DFT results

[r2SCAN] SrCa₂(TeO₃)₃ in #4: calculated Eg^dir (with SOC) = 3.77 eV
[r2SCAN+rVV10] K₂SnCl₄F₂ in #12: calculated Eg^dir (with SOC) = 3.80 eV
[r2SCAN] Pb₂HIO₆ in #1: calculated Eg^dir (with SOC) = 3.33 eV
[r2SCAN+rVV10] C6H6IN in P32: calculated Eg^dir (with SOC) = 3.45 eV
[r2SCAN] Cs₃SbBr₂F₆ in #12: calculated Eg^dir (with SOC) = 2.99 eV
[r2SCAN] Ca₄Ta₂O₉ in #176: calculated Eg^dir (with SOC) = 5.14 eV
[r2SCAN+rVV10] IrBr3 in P-31m: calculated Eg^dir (with SOC) = 1.79 eV
[r2SCAN+rVV10] CsPaI6 in R-3m: calculated Eg^dir (with SOC) = 1.09 eV
[r2SCAN+rVV10] C₃H₄BrN₃O₃Pb in #33: calculated Eg^dir (with SOC) = 3.37 eV
[r2SCAN+rVV10] KNaPbCl₆ in #163: calculated Eg^dir (with SOC) = 2.19 eV
[r2SCAN+rVV10] Ba₄SbAsCl₂ in #10: calculated Eg^dir (with SOC) = 0.93 eV
[r2SCAN+rVV10] RbAu₂As in #63: calculated Eg^dir (with SOC) = 1.22 eV
[r2SCAN] TiTaSbO₆ in #163: calculated Eg^dir (with SOC) = 1.35 eV
[r2SCAN+rVV10] ordered PbSe₀.₅S₀.₅ in #166: calculated Eg^dir (with SOC) = 0.06 eV [expt.: PbSe0.5S0.5 (alloy, Fm-3m): band gap = 0.33 eV (300 K)]
[r2SCAN+rVV10] AuSbBr4 in C2/c: calculated Eg^dir (with SOC) = 2.28 eV
[r2SCAN] Ba₂RhPaO₆ in #225: calculated Eg^dir (with SOC) = 2.17 eV
[r2SCAN] ordered Rb₀.₇₅Li₀.₂₅Pb in #63: calculated Eg^dir (with SOC) = 0.72 eV
[r2SCAN+rVV10] Cs₂TiTe₂S in #12: calculated Eg^dir (with SOC) = 0.96 eV
[r2SCAN+rVV10] ordered Hg₀.₅Zn₀.₅Te in #160: calculated Eg^dir (with SOC) = 0.14 eV
[r2SCAN] K2Li2HfS4 in C2/m: calculated Eg^dir (with SOC) = 1.84 eV
[r2SCAN] ordered Hg₀.₅Zn₀.₅S in #33: calculated Eg^dir (with SOC) = 1.06 eV
[r2SCAN] Hf₂ON₂ in #1: calculated Eg^dir (with SOC) = 2.41 eV
[r2SCAN] Tl2SrO4 in Pnma: calculated Eg^dir (with SOC) = 0.46 eV
[r2SCAN+rVV10] KTl₂I₃ in #71: calculated Eg^dir (with SOC) = 2.52 eV
[r2SCAN] PbHgF4 in I4/mcm: calculated Eg^dir (with SOC) = 2.36 eV
[r2SCAN+rVV10] Sr₂SnS₄ in #14: calculated Eg^dir (with SOC) = 2.32 eV
[r2SCAN] PbTiV₂O₈ in #9: calculated Eg^dir (with SOC) = 2.52 eV
[r2SCAN] Ir₂Se₃ in #167: calculated Eg^dir (with SOC) = 0.80 eV
[r2SCAN+rVV10] LiGeSbF₆ in #143: calculated Eg^dir (with SOC) = 4.52 eV
[r2SCAN+rVV10] HgThCl₆ in #148: calculated Eg^dir (with SOC) = 3.14 eV
[r2SCAN+rVV10] Pb2(HF2)F3 in Cmcm: calculated Eg^dir (with SOC) = 4.17 eV
[r2SCAN] Zr₃Pd₃Bi₄ in #220: calculated Eg^dir (with SOC) = 0.71 eV